Task: estimate the GGA-PBE result for CuGe [No. 191].
Answer: volume 16.4 Å³/atom

Q: What does HSE06@PBE give for wurtzite GaP [No. 186] (uniaxial strain ε = -2.4% along [0001])?
A: The calculated smallest direct gap is 1.897 eV.
Measurements on GaP (wurtzite, P63mc) find a band gap of 2.13 eV (nanostructure, 4 K).